[DFT (r2SCAN)] Zn3PCl3 in Pm, monoclinic: ρ = 3.281 g cm⁻³, ⟨dNN⟩ = 2.320 angstrom, cell length a = 6.432 angstrom, lattice parameter b = 3.943 angstrom, unit-cell parameter c = 6.658 angstrom, lattice parameter β (conventional cell) = 91.75 degrees
[DFT (r2SCAN)] Al5N2SbP2 in Cm: ρ = 3.418 g cm⁻³, ⟨dNN⟩ = 2.083 angstrom, cell length a = 19.15 angstrom, lattice parameter b = 3.571 angstrom, unit-cell parameter c = 5.108 angstrom, lattice parameter β (conventional cell) = 105.4 degrees
[DFT (r2SCAN)] ordered Al0.5In0.25Ga0.25P0.25Sb0.75 in Amm2, orthorhombic: ρ = 4.650 g cm⁻³, ⟨dNN⟩ = 2.583 angstrom, cell length a = 4.313 angstrom, lattice parameter b = 8.632 angstrom, unit-cell parameter c = 12.18 angstrom, average nearest-neighbor distance around In (CN = 4) = 2.732 angstrom
[DFT (r2SCAN)] TlInSeCl6 in I-4, tetragonal: ρ = 4.167 g cm⁻³, ⟨dNN⟩ = 2.654 angstrom, cell length a = 7.010 angstrom, unit-cell parameter c = 9.907 angstrom, mean first-shell distance at the Cl site = 2.414 angstrom
[DFT (r2SCAN)] La2Ir2Zn in Immm, orthorhombic: ρ = 10.97 g cm⁻³, ⟨dNN⟩ = 2.778 angstrom, cell length a = 4.299 angstrom, lattice parameter b = 5.942 angstrom, unit-cell parameter c = 8.622 angstrom, mean distance d_avg of the 10 nearest atoms from the Ir site = 2.964 angstrom
[DFT (r2SCAN)] Ti4W5 in P-3m1, trigonal: ρ = 12.80 g cm⁻³, ⟨dNN⟩ = 2.609 angstrom, cell length a = 4.541 angstrom, unit-cell parameter c = 8.068 angstrom, mean distance d_avg of the 14 nearest atoms from the Ti site = 2.934 angstrom
[DFT (r2SCAN)] ordered In0.6Ga0.4As in R3m, rhombohedral: ρ = 5.441 g cm⁻³, ⟨dNN⟩ = 2.529 angstrom, cell length a = 4.196 angstrom, unit-cell parameter c = 51.55 angstrom, mean distance d_avg of the 4 nearest atoms from the As site = 2.574 angstrom
[hybrid DFT (HSE06)] Ba2Ca3Bi2O2 in P-4m2, tetragonal: ρ = 5.443 g cm⁻³, ⟨dNN⟩ = 2.667 angstrom, cell length a = 5.096 angstrom, unit-cell parameter c = 9.923 angstrom, average nearest-neighbor distance around Ba (CN = 2) = 2.608 angstrom, average nearest-neighbor distance around Ca (CN = 2) = 2.459 angstrom
[DFT (r2SCAN)] Li2PbI4 in C2/m, monoclinic: ρ = 4.505 g cm⁻³, ⟨dNN⟩ = 2.825 angstrom, cell length a = 14.99 angstrom, lattice parameter b = 4.717 angstrom, unit-cell parameter c = 7.803 angstrom, lattice parameter β (conventional cell) = 103.2 degrees
[hybrid DFT (HSE06)] AgAuCdSiS4 in I-4, tetragonal: ρ = 5.356 g cm⁻³, ⟨dNN⟩ = 2.294 angstrom, cell length a = 5.575 angstrom, unit-cell parameter c = 11.44 angstrom, average nearest-neighbor distance around Ag (CN = 4) = 2.556 angstrom, average nearest-neighbor distance around Au (CN = 4) = 2.521 angstrom
[DFT (r2SCAN)] MnCd3O4 in Pmmm, orthorhombic (remark: not the ground state): ρ = 7.558 g cm⁻³, ⟨dNN⟩ = 2.284 angstrom, cell length a = 3.273 angstrom, lattice parameter b = 4.656 angstrom, unit-cell parameter c = 6.578 angstrom, mean distance d_avg of the 6 nearest atoms from the Mn site = 2.266 angstrom
[DFT (r2SCAN)] Ba3La2Y2O9 in R3, rhombohedral: ρ = 5.690 g cm⁻³, ⟨dNN⟩ = 2.365 angstrom, cell length a = 6.213 angstrom, unit-cell parameter c = 26.50 angstrom, average nearest-neighbor distance around Y (CN = 6) = 2.290 angstrom, average nearest-neighbor distance around La (CN = 6) = 2.446 angstrom
[DFT (r2SCAN)] Li2TiN2 in P-3m1, trigonal: ρ = 3.397 g cm⁻³, ⟨dNN⟩ = 1.996 angstrom, cell length a = 3.070 angstrom, unit-cell parameter c = 5.376 angstrom, mean distance d_avg of the 6 nearest atoms from the Ti site = 2.108 angstrom
[DFT (r2SCAN)] Li2Ba2ZrSe4S in Cm: ρ = 4.644 g cm⁻³, ⟨dNN⟩ = 2.660 angstrom, cell length a = 14.11 angstrom, lattice parameter b = 4.152 angstrom, unit-cell parameter c = 10.14 angstrom, lattice parameter β (conventional cell) = 118.8 degrees
[DFT (r2SCAN)] LiScIrP in F-43m, cubic: ρ = 8.154 g cm⁻³, ⟨dNN⟩ = 2.630 angstrom, cell length a = 6.074 angstrom, mean distance d_avg of the 8 nearest atoms from the P site = 2.630 angstrom
[DFT (r2SCAN)] Sc2InC in R3m, rhombohedral: ρ = 4.864 g cm⁻³, ⟨dNN⟩ = 2.520 angstrom, cell length a = 3.336 angstrom, unit-cell parameter c = 23.03 angstrom, mean distance d_avg of the 3 nearest atoms from the Sc site = 2.284 angstrom
[DFT (r2SCAN)] Ag2TiSe3 in Imm2, orthorhombic: ρ = 5.336 g cm⁻³, ⟨dNN⟩ = 2.465 angstrom, cell length a = 4.182 angstrom, lattice parameter b = 12.27 angstrom, unit-cell parameter c = 6.072 angstrom, mean distance d_avg of the 4 nearest atoms from the Ti site = 2.417 angstrom
[DFT (r2SCAN)] Rh3Al in I4/mmm: ρ = 10.20 g cm⁻³, ⟨dNN⟩ = 2.671 angstrom, cell length a = 3.831 angstrom, unit-cell parameter c = 7.448 angstrom, mean distance d_avg of the 12 nearest atoms from the Rh site = 2.684 angstrom [experiment: Rh3Al (phase not stated): density = 10.089 g/cm³ (X-ray)]
[DFT (r2SCAN)] BeZnSe2 in Pmn21, orthorhombic: ρ = 4.867 g cm⁻³, ⟨dNN⟩ = 2.281 angstrom, cell length a = 3.817 angstrom, lattice parameter b = 7.678 angstrom, unit-cell parameter c = 5.410 angstrom, mean distance d_avg of the 4 nearest atoms from the Be site = 2.262 angstrom
[DFT (r2SCAN)] MgTlBi in F-43m, cubic: ρ = 8.041 g cm⁻³, ⟨dNN⟩ = 3.085 angstrom, cell length a = 7.124 angstrom, mean distance d_avg of the 4 nearest atoms from the Tl site = 3.085 angstrom
[DFT (r2SCAN)] ordered Al0.8Ga0.2N in R-3m, rhombohedral: ρ = 4.860 g cm⁻³, ⟨dNN⟩ = 2.031 angstrom, cell length a = 2.881 angstrom, unit-cell parameter c = 35.31 angstrom, mean distance d_avg of the 6 nearest atoms from the Al site = 2.028 angstrom
[hybrid DFT (HSE06)] GaBPSb in I212121, orthorhombic: ρ = 5.143 g cm⁻³, ⟨dNN⟩ = 2.189 angstrom, cell length a = 5.320 angstrom, lattice parameter b = 5.409 angstrom, unit-cell parameter c = 10.47 angstrom, mean distance d_avg of the 4 nearest atoms from the B site = 2.150 angstrom
[DFT-PBEsol] Ba3Sc4O9 in R-3: ρ = 5.388 g cm⁻³, ⟨dNN⟩ = 2.181 angstrom, cell length a = 5.752 angstrom, unit-cell parameter c = 23.74 angstrom, mean distance d_avg of the 6 nearest atoms from the Sc site = 2.121 angstrom
[DFT (r2SCAN)] ilmenite-type cobalt(II) titanate: ρ = 5.045 g cm⁻³, ⟨dNN⟩ = 1.905 angstrom, cell length a = 5.052 angstrom, unit-cell parameter c = 13.83 angstrom, mean distance d_avg of the 6 nearest atoms from the Ti site = 1.983 angstrom [experiment: density = 5 g/cm³ (rhombohedral, 298 K), a = 5.052, c = 13.939 Å (diffraction)]